SnCs2I6 double perovskite by HSE06 => calculated E_g^dir 0.990 eV
wurtzite GeC, +1% biaxial strain parallel to (0001) by B3LYP => calculated E_g^dir 4.397 eV
NaI (Fm-3m) by GW (G0W0@PBE) => calculated E_g^dir 5.636 eV [experiment: band gap = 5.9 eV]
zinc-blende Si0.5Ge0.5, biaxially strained by +1% in the (001) plane, cell otherwise fixed by GLLB-SC => calculated E_g^dir 2.022 eV
zinc-blende CdTe (F-43m), -1% biaxial strain in the (001) plane by LDA => calculated E_g^dir 0.631 eV [experiment: unstrained CdTe (zincblende, F-43m): band gap = 1.56 eV (300 K)]
O3-ScNaO2 by HSEsol => calculated E_g^dir 6.517 eV
YGaN2 (P-4m2), on the lattice of InGaN2 by HSE06 => calculated E_g^dir 3.249 eV
antifluorite Na2Se (Fm-3m) by PBEsol => calculated E_g^dir 1.985 eV
zinc-blende AlAs (F-43m), -2.4% biaxial strain parallel to (110) by HSE06@PBE => calculated E_g^dir 2.856 eV [experiment: unstrained AlAs (F-43m): smallest direct gap = 2.9 eV (300 K)]
rock-salt RbH (Fm-3m) by PBEsol => calculated E_g^dir 2.695 eV [experiment: band gap = 4.91 eV (powder, optical transmission)]
zinc-blende GaAs, at 4 GPa by PBEsol => calculated E_g^dir 0.804 eV [experiment: GaAs (zincblende, F-43m) at ambient pressure: band gap = 1.43 eV]
rock-salt NaCl (Fm-3m), uniaxial strain ∥ [110]: +0.8% by HSE06@PBE => calculated E_g^dir 6.454 eV [experiment: unstrained NaCl (Fm-3m): band gap = 8.5 eV]